DFT results

DFT (PBE) gives ordered CsBr0.5I0.5 [P4/mmm] (remark: doubtful) a directionally averaged hole effective mass (harmonic mean) of 1.365 mₑ.
HSE06@PBE predicts that MgGeSn2N4 [C2] (+3% shear strain between [001] and [010]) has a calculated band gap of 1.51 eV.
TASK gives GaInO3 [R3c] ((11-20)-plane biaxial strain: -0.8%) a calculated Eg (direct) of 3.394 eV. Experimentally, unstrained GaInO3 (β-Ga2O3 type, C2/m) has a band gap of 3.3 eV (approximate).
DFT-LDA gives Pb6SeS2Te3 [P31m] an E_form of -0.31 eV per atom.
DFT (PBEsol) predicts that a sheet of SnBiSbS4 (remark: without LO-TO splitting) has a highest-frequency Γ mode without LO–TO splitting of 267 cm-1.
PBE+U predicts that Al11SmEu2 [Immm] has an atomic volume of 20.6 Å³/atom.
PET-OMat-S (machine-learned potential) gives Al2Ru4NbTi [P4/mmm] an atomic volume of 14.5 Å³/atom.
PET-OMat-S (machine-learned potential) predicts that a sheet of FeSe (iron(II) selenide) (-1.6% in-plane biaxial strain) (remark: without LO-TO splitting) has a highest-frequency Γ mode without LO–TO splitting of 330 cm-1.
DFT (PBEsol) gives cubic lead hafnate [Pm-3m] (input symmetry: Pmmm, pressure: 4 GPa) a calculated Eg (direct) of 2.397 eV. In experiments on PbHfO3 (perovskite, Pbam) at ambient pressure, the band gap is 3.4 eV (optical measurement).
DFT (PBEsol) predicts that InAlN2 [Pm] has an average distance from the In site to its 6 nearest neighbors of 2.271 Å.
HSEsol predicts that FeCl2 (iron(II) chloride) [C2/m] (at the lattice parameters of MnCl2) has a maximum atom-resolved spin moment of 3.638 μ_B. Experimentally, unstrained FeCl2 (rhombohedral, R-3m) has an ordered moment of 4.5 μB (for Fe, neutron diffraction).
DFT-LDA gives Ge2ZrTiO6 [I4mm] (remark: doubtful: it includes the strain energy of another functional's geometry) an E_form of -2.47 eV per atom.
DFT (PBEsol) gives PbSn2Si5 [P-42m] a bulk modulus of 64 GPa.
PBE+U predicts that ZnCoPb2O4 [P4/mmm] has a magnetic moment of 0.34 Bohr magnetons per atom.
DFT (PBE) predicts that Cd3Zn3C2Te2 [Cmm2] has an atomic volume of 20.8 Å³/atom.
GFN1-xTB (tight binding) predicts that ordered In0.2Ga0.8N [R3m] (under +4.5% shear between [11-20] and [1-100]) has a strain-induced change in total energy of 4.409 meV/atom and a shear stress τ of 2.301 GPa.
MACE-MPA-0 (machine-learned potential) gives NdCuO2 [I41/amd] an atomic volume of 15.4 Å³/atom. When NdCuO2 (R-3m) is measured, the volume is 16.99 Å³/atom (diffraction).
MACE-MPA-0 (machine-learned potential) gives VNbO4 [Cmmm] (-1% biaxial strain in the (100) plane) a strain-induced change in total energy of 2.928 meV/atom and a mean biaxial stress (tension positive) of -4.109 GPa.
r²SCAN+D3(BJ) gives TiHf2S3Se3 [Cm] ((001) biaxial strain, ε∥ = +1.5%, ε⊥ = 0) a calculated band gap of 0.47 eV.
DFT-LDA predicts that Sc2Ge2Te5 [P-3m1] has a directionally averaged hole effective mass (harmonic mean) of 0.814 mₑ.
DFT (PBEsol) predicts that ZrO2 [P42/nmc] has a ρ of 6.150 g/cc, a mean nearest-neighbour (NN) spacing of 2.074 Å, a length of lattice vector a of 3.585 Å, a length of lattice vector c of 5.178 Å and an average distance from the Zr site to its 4 nearest neighbors of 2.074 Å. Experimentally, it has a density of 6.1 g/cm³ (tetragonal) and a = 5.11 Å (tetragonal, face-centred fluorite-type cell).
DFT (PBEsol) gives LiInPb2O6 [Pmm2] (remark: doubtful) a near-Fermi-level density of states (DOS, window half-width ≈ 0.2 eV) of 0.040 states/eV per atom.
PET-OMAD-S (machine-learned potential) predicts that CuLa [Pm-3m] (at the lattice parameters of LaAg) has a longitudinal wave speed cL in a polycrystal of 2.821 km s⁻¹, a polycrystalline transverse sound velocity of 1.344 km s⁻¹ and an elastic Debye temperature θD of 150.6 K.
hybrid DFT (HSE06) predicts that GaScO3 [R3c] (at the lattice parameters of ScAlO3) has a calculated Eg (direct) of 6.678 eV.